| Compound | Symmetry | System | Theory | Remark | Result | lab value |
|---|---|---|---|---|---|---|
| Se | #55 | - | r²SCAN+rVV10 | doubtful: it relaxed to a cell whose proportions differ from the given one's by over 8% | V/N 24.7 Å^3/atom | Se (P21/c): volume 28.47 Å³/atom (173 K, diffraction) |
| ScGa2BN4 | #156 | on the lattice of ScAl2BN4 | PBE | - | calculated bandgap 2.22 eV | - |
| RuCo5Ni | #8 | +2.4% uniaxial strain along [010], other dimensions held | PBE | - | magnetization M 1.28 μB per atom | - |
| Ag2S | #63 | - | PBEsol | - | lowest optical phonon frequency at Γ (imaginary shown as negative) 27.83 cm-1 | - |
| In6AlN5As2 | #160 | - | PBEsol | - | density of states within about 0.4 eV of the Fermi energy 0.171 states/eV per atom | - |
| TaS2 | - | sheet, +2.4% biaxial strain in its plane | PBEsol | - | WF 6.02 eV | - |
| HgGeS2 | - | nanosheet, on the lattice of HgGeSe2 | HSE06 | - | calculated bandgap 1.10 eV | - |
| CdHgZnTe3 | #156 | - | r2SCAN | - | elastic stiffness coefficient c13 27.91 GPa; elastic stiffness coefficient c33 75.72 GPa; elastic stiffness coefficient c44 14.27 GPa; Hill-averaged Poisson ratio 0.331; polycrystalline longitudinal elastic wave velocity v_l 3.175 km/s; transverse elastic wave velocity in the polycrystal 1.596 km/s | - |
| VSnS4 | #12 | - | PBE | doubtful: it includes the strain energy of another functional's geometry | ΔH_f -0.53 eV/atom | - |
| TaZrCu | #107 | - | PBEsol | doubtful | Fermi velocity averaged over the Fermi surface 3.046 10⁵ m/s | - |
| VW2NbS8 | #25 | - | LDA | - | magnetization M 0.00 μB per atom | - |
| CaCd9Co2 | #191 | - | PBEsol | - | V/N 19.7 Å^3/atom | - |
| PtNi2CuAl2 | #99 | - | PBE | - | ΔH_f -0.45 eV/atom | - |
| YTaO4 | #115 | at 4.5 GPa | PBEsol | - | ΔV/V_0 -2.245 % | - |
| Li2TaSbO6 | #146 | +2.4% biaxial strain in the (11-20) plane, other dimensions held | PBEsol | - | mean in-plane stress (negative in compression) 8.112 GPa | - |
| Sn3GeO8 | C2/m | -1.5% biaxial strain in the (001) plane | PBEsol | - | longest center-to-vertex distance in the Sn coordination polyhedron 2.079 Å; out-of-plane strain normal to (001) 1.895 % | - |
| Nb3Mo3PtAl | #25 | - | r²SCAN+rVV10 | - | density of states within about 0.2 eV of the Fermi energy 1.137 states/eV per atom | - |
| SiC | #187 | started as WC type | GFN1-xTB (tight binding) | doubtful: the cell is unstable against strain in DFT | elastic stiffness coefficient c11 371.3 GPa; elastic stiffness coefficient c12 104.1 GPa; elastic stiffness coefficient c13 104.9 GPa; elastic stiffness coefficient c33 575.8 GPa; elastic stiffness coefficient c44 -49.26 GPa | - |
| Ru5Ni3 | #25 | - | PBEsol | - | V/N 12.4 Å^3/atom | - |
| PdNi7Ge4Si4 | #6 | +0.75% biaxial strain in the (001) plane | MACE-MPA-0 (machine-learned potential) | - | V/N 13.3 Å^3/atom | - |
| Cu2CdSnO4 | #164 | +3.6% biaxial strain in the (0001) plane | PBEsol | doubtful | magnetization M 0.08 μB per atom | - |
| ordered CdS0.4Se0.4Te0.2 | #119 | - | PBE | - | ΔH_f -0.58 eV/atom | - |
| PbSe | #63 | - | rev-vdW-DF2 | - | V/N 28.7 Å^3/atom | PbSe (Fm-3m): volume 28.67 Å³/atom (298 K, diffraction) |
| Cs4Mn2O5 | #8 | - | r2SCAN | - | magnetization M 0.73 μB per atom | - |
| TiSnS4 | #82 | - | LDA | - | B_0 22 GPa | - |
| Sr2HfSnO6 | #225 | on the lattice of Sr2HfGeO6 | r2SCAN | - | mean nearest-neighbour distance 2.132 Å; Sn-site bond length averaged over the 6 nearest neighbours 1.964 Å | - |
| HfSi5N8 | Pm | - | PBEsol | - | D_calc 4.475 g cm⁻³; mean nearest-neighbour distance 1.752 Å; lattice parameter along the a axis 7.772 Å; b-axis length 2.986 Å; length of lattice vector c 7.806 Å; lattice angle β of the conventional cell 118.0 ° | - |
| In2B3Sb5 | #42 | at 0.5 GPa | rev-vdW-DF2 | - | D_calc 6.045 g cm⁻³; mean nearest-neighbour distance 2.372 Å; average distance from the Sb site to its first coordination shell 2.268 Å | - |
| ordered CoGe0.25Si0.75 | #4 | +2.4% uniaxial strain along [010] | SevenNet-l3i5 (machine-learned potential) | - | V/N 12.1 Å^3/atom | - |
| ordered Mg0.5Zn0.5O | #8 | +1% biaxial strain in the (010) plane | PBEsol | - | V/N 12.0 Å^3/atom | - |
| TlInN2 | #8 | +1.5% shear strain between [001] and [010] | PBEsol | - | mean nearest-neighbour distance 2.172 Å; min. N–1NN distance 2.147 Å; longest center-to-vertex distance in the N coordination polyhedron 2.245 Å | - |
| GaSc2BN4 | Pm | - | PBEsol | - | D_calc 4.561 g cm⁻³; mean nearest-neighbour distance 1.790 Å; lattice parameter along the a axis 4.585 Å; b-axis length 3.038 Å; length of lattice vector c 5.924 Å; lattice angle β of the conventional cell 91.85 ° | - |